DFT results

Crystal  Symmetry  Method  Net magnetic moment [μB per atom]  observed
EuIn2As2  P63/mmc  PBE+U  1.40  saturation moment per atom = 1.38 μB (single crystal, in a saturating field, 2 K, magnetization isotherm)